Computed values

When Al$_3$AsInSb$_3$ (No. 160) is calculated with SCAN0, the computed minimum direct band gap is 1.198 eV.
When Na$_2$S$_3$ (No. 43) is calculated with DFT-HSE06, the computed minimum direct band gap is 2.986 eV.
When AgCa$_2$Cl$_6$Li (No. 146) is calculated with DFT-HSE06, the computed minimum direct band gap is 5.308 eV.
We ran DD-PBE0 on CdZn2STe2 (I-4m2) (+3% uniaxial strain along [001]) and found that its computed minimum direct band gap is 1.515 eV.
When chalcopyrite As$_2$GeZn is calculated with HISS, the computed minimum direct band gap is 1.406 eV. Measurements on As2GeZn (I-42d) find a band gap of 1.15 eV (chalcopyrite, at Γ).
We ran DFT-HSE06 on PtSiTi (No. 216) (under biaxial strain of +1% in the (110) plane) and found that its computed minimum direct band gap is 2.537 eV.
When Ag$_3$PS$_4$ (No. 31) (under biaxial strain of +1% in the (001) plane) is calculated with DFT-PBEsol, the computed minimum direct band gap is 0.976 eV. When unstrained Ag3PS4 (Pmn21) is measured, the band gap is 2.43 eV (powder, diffuse reflectance).
We ran DFT-HSE06 on Na$_3$Se$_4$Ta (No. 121) (external pressure of 1.5 GPa) and found that its computed minimum direct band gap is 3.439 eV.